At the PBEsol level, MgCd$_{3}$S$_{2}$Se$_{2}$ (R3m) shows an a of 4.184 angstrom, a c lattice constant of 41.04 angstrom, a crystallographic density D$_{x}$ of 4.673 g/cm3 and a mean distance to the closest neighbouring atom of 2.547 angstrom.

According to r²SCAN, MoPt$_{2}$ (Immm) ((010)-plane biaxial strain: +1%) has an a of 2.784 angstrom, a lattice parameter b of 3.917 angstrom, a c lattice constant of 8.390 angstrom, a crystallographic density D$_{x}$ of 17.64 g/cm3, a mean distance to the closest neighbouring atom of 2.743 angstrom and a shortest Mo–neighbor distance in the first coordination shell of 2.764 angstrom. Experiment gives MoPt2 (Immm) a = 2.748, b = 3.915, c = 8.238 Å (diffraction, on the paper's own axes).